Pb2ZrSnO6 in P4mm was studied in MACE-MPA-0 (machine-learned potential), where its formation energy from the elements equals -2.1 eV/atom.
SSb2SeTe in R3m (-2.25% biaxial strain in the (0001) plane, other dimensions held) was studied in PBE+D3(BJ), where its lowest Γ-point phonon frequency excluding acoustic modes (imaginary reported as negative) equals 52.57 1/cm.
β-MgCl2 in P-3m1 was studied in PBE+D3(BJ) (remark: without LO-TO splitting), where its maximum zone-center phonon frequency (no LO-TO splitting) equals 347 1/cm.
In experiments on N4Si3 (P63/m), the bulk modulus is 270 GPa (equation of state). Within non-SCC DFTB (tight binding), β-N4Si3 (started as P63) is found to have a B_0 of 315 GPa.
α-O4SnW was studied in PBE, where its harmonic mean of the directional hole effective masses equals 1.858 mₑ.
alpha-PtO2 in P-3m1 (+2.4% biaxial strain in the (0001) plane) was studied in PBE0@PBE, where its theoretical smallest direct gap equals 3.971 eV.
Within revPBE, ordered Mg0.5Cd0.5HfO3 in R3 (+3.38% shear strain between [0001] and [11-20]) is found to have a theoretical VBM–CBM gap of 3.8 eV.
Within PBE+U, Cr4O7Sr in C2/c is found to have a highest spin moment of any atom of 2.970 Bohr magnetons.
Within GFN1-xTB (tight binding), ordered Al0.125In0.125Ga0.75P0.25As0.75 in Cm (+2.25% shear strain between [100] and [010]) is found to have a ΔE vs. the undeformed cell of 1.078 meV per atom and a shear component of the stress tensor of 0.686 GPa.
In experiments on unstrained FePt (P4/mmm), the band gap is 0 eV (metallic, no gap). FePt in Pm-3m (on the lattice of FeCo) was studied in PBEsol, where its theoretical VBM–CBM gap equals 0.0 eV.
In experiments on unstrained GaN (P63mc), the volume is 11.52 Å³/atom (diffraction). Within Stillinger-Weber (force field), wurtzite GaN in P63mc (+3.6% biaxial strain in the (0001) plane) is found to have a volume of 12 Å3/atom.
B2NP in P-6m2 was studied in MACE-MPA-0 (machine-learned potential) (remark: doubtful: it includes the strain energy of another functional's geometry), where its formation energy from the elements equals 0.1 eV/atom.
zinc-blende Si0.5Sn0.5 was studied in GW (G₀W₀@PBE), where its theoretical smallest direct gap equals 0.956 eV.
Within LDA, Cu2InAlO4 in P2/m (-2.4% biaxial strain in the (001) plane) is found to have a theoretical smallest direct gap of 1.037 eV.
Within PBE+D3(BJ), ReSTe in R3m is found to have a lowest Γ-point phonon frequency excluding acoustic modes (imaginary reported as negative) of 104.5 1/cm.
Within Stillinger-Weber (force field), Hg4STe3 in P-4m2 is found to have a volume of 31 Å3/atom.
When Sn (I41/amd) is measured, the volume is 27.06 Å³/atom (298 K, diffraction). Within PBEsol, hexagonal close-packed Sn (started as hcp) is found to have a volume of 26 Å3/atom.
Within PET-OMat-S (machine-learned potential), CN2Ta6 in P-31c is found to have a S-wave velocity of the polycrystalline material of 2.878 km/s and a Debye temperature from elastic constants of 401.1 K.
In the lab, unstrained Si3Ta5 (hexagonal, P63/mcm) shows a band gap of 0 eV (metallic, no gap). Si3Ta5 in P63/mcm (on the lattice of V5Si3) was studied in PBE, where its theoretical VBM–CBM gap equals 0.0 eV.
ordered Si0.5Ge2.5N4 in Pm (+2.4% biaxial strain in the (001) plane) was studied in TPSS, where its theoretical smallest direct gap equals 2.223 eV.
Within LDA (VWN), O2SnZn in P4mm (remark: doubtful) is found to have a harmonic mean of the directional hole effective masses of 1.042 mₑ.
Within LDA, GeS2 in Pa-3 (remark: doubtful: it includes the strain energy of another functional's geometry) is found to have an E − E(I-42d) of 294.9 meV per atom.
Experiment gives unstrained ZnS (wurtzite 2H, P63mc) a = 3.81, c = 6.24 Å and a density of 4.084 g/cm³ (X-ray density). wurtzite ZnS in P63mc (-1.5% uniaxial strain along [1-100]) was studied in PBE, where its a-axis length equals 3.809 angstrom, its cell parameter along the c axis equals 6.323 angstrom, its mass density equals 4.031 g/cm^3, its nearest-neighbor distance averaged over all atoms equals 2.347 angstrom, its minimum distance from Zn to its nearest neighbors equals 2.347 angstrom and its longest center-to-vertex distance in the Zn coordination polyhedron equals 2.360 angstrom.
BiLi6Sb in R-3m (+0.5% biaxial strain in the (0001) plane) was studied in PBEsol, where its volume equals 18 Å3/atom.